crystal & symmetry & theory & average volume per atom [Å3/atom] & measured \\
\hline
calcium tin telluride CaSnTe$_2$ & P4/mmm & GGA-PBE & 33 & - \\
GeSb$_2$Se$_2$Te$_2$ & F222 & PET-OMat-S (machine-learned potential) & 30 & - \\
Li3AgF4 & Im-3m & GGA-PBEsol & 10 & - \\
Al$_5$As$_3$GaP$_3$ & Pmm2 & LDA & 21 & - \\
ordered Ba$_{0.5}$Sr$_{0.5}$O & R$\bar{3}$m & PET-OMat-S+D3(BJ) (machine-learned potential) & 19 & - \\
Bi$_2$BrClO$_4$Sr$_2$ & Amm2 & SevenNet-l3i5 (machine-learned potential) & 22 & - \\
zinc-blende SeZn & F$\bar{4}$3m & rSCAN & 23 & volume = 22.55 Å³/atom (diffraction) \\
GeMoSi & Pnma & GGA-PBEsol & 15 & - \\